Compound	Space group	System	Method	Remark	Result	expt.
Zr4CdAg	P4/mmm	-	PBEsol	-	formation energy from the elements -0.13 eV/atom	-
ErGeS	P4/nmm	-	PBEsol	-	mass per unit volume 7.478 g/cm³; mean nearest-neighbour distance 2.684 Å; unit-cell edge length a 3.748 Å; c 8.597 Å; average Er-site bond length (9 nearest neighbors) 2.950 Å	-
GaBP2	P3m1	-	r²SCAN	-	electron band mass 0.31 m₀	-
Cs2NaFeCl6 double perovskite	-	-	PBEsol+U	-	net magnetic moment μ 0.50 μB per atom	-
ordered In0.5Al0.5P	R3m	-	HSE06	-	calculated direct band gap 2.270 eV	In0.5Al0.5P (zincblende random alloy, F-43m): smallest direct gap = 2.6 eV (film, low-temperature optical absorption)
RbAlPH	P6_3mc	-	TASK	-	electron band mass 0.39 m₀	-
NbNiCo4	F-43m	at the lattice parameters of NbIrCo4	PBEsol+DMFT	-	calculated bandgap energy 0.00 eV	-
Ta2RuRh	Fm-3m	-	SCAN	-	formation energy from the elements -0.28 eV/atom	-
HfCuAl5	P4/mmm	-	r²SCAN	-	formation energy from the elements -0.25 eV/atom	-
PdAuNiIn	Pmmm	-	BLYP	-	DOS within ~0.2 eV of EF 0.281 states/eV per atom; average band velocity magnitude at EF 3.841 10⁵ m/s	-
In4Al3P4Bi3	R3m	on the lattice of In4Al3P4Sb3	AK13	-	calculated bandgap energy 0.00 eV	-
Cu2HgO3	R-3m	-	r²SCAN	-	mass per unit volume 9.039 g/cm³; mean nearest-neighbour distance 2.050 Å; unit-cell edge length a 3.077 Å; c 25.26 Å; average Cu-site bond length (6 nearest neighbors) 2.081 Å	-
ordered NbAs0.125P0.875	Cmm2	P = 12 GPa	HSE06	doubtful	calculated bandgap energy 0.20 eV	-
BeAu2	I4/mmm	-	r²SCAN	-	formation energy from the elements -0.12 eV/atom	-
Y2CuIn	P4/mmm	-	PET-OMAD-S (machine-learned potential)	-	G_Hill 29.18 GPa; aggregate Young's modulus Y (VRH) 76.03 GPa; second-order elastic constant C11 89.18 GPa; second-order elastic constant C12 48.11 GPa; second-order elastic constant C13 53.65 GPa; second-order elastic constant C33 89.03 GPa	-
CoCuIn3	P3m1	biaxial ε∥ = +1%, (11-20) plane	r²SCAN	-	electron-phonon coupling strength λ 0.160; electron mean free path at room temperature 16.52 nm	-
ZnAlBSe4	I-4	-	SevenNet-0 (machine-learned potential)	-	mean atomic volume 22.6 Å^3/atom	-
TaRhFe	P6_3/mmc	-	HSE06	-	second-order elastic constant C33 554.8 GPa; second-order elastic constant C44 86.08 GPa; Poisson's ratio (Voigt–Reuss–Hill average) 0.294; isotropic aggregate VP 5.713 km/s; speed of sound (shear waves, polycrystal) 3.084 km/s; θD from the mean sound velocity 429.6 K	-
InGaSbP	P4/nmm	at the lattice parameters of InGaSbAs	HSE06	doubtful	DOS within ~0.2 eV of EF 0.343 states/eV per atom	-
Pb6S5Te	C2/m	-	PET-OMAD-S (machine-learned potential)	-	softest optical mode frequency at q = 0 (negative if unstable) 15.37 cm^-1	-
NiGe	I41/amd	-	HSE06	-	DOS within ~0.2 eV of EF 0.473 states/eV per atom; average band velocity magnitude at EF 5.819 10⁵ m/s	-
CaAg2Te2	P-3m1	-	vdW-DF3-opt2	-	second-order elastic constant C33 71.95 GPa; second-order elastic constant C44 12.65 GPa; Poisson's ratio (Voigt–Reuss–Hill average) 0.359; isotropic aggregate VP 3.288 km/s; speed of sound (shear waves, polycrystal) 1.544 km/s; θD from the mean sound velocity 172.3 K	-
SnSe2O6	P2_1/c	+2.4% biaxial strain in (100), no Poisson relaxation	HSE06	without LO-TO splitting	highest phonon wavenumber at q = 0 (without LO–TO splitting) 908 cm^-1	-
Sr2ZnAgP2	P-6m2	-	HSE06	-	calculated bandgap energy 0.00 eV	-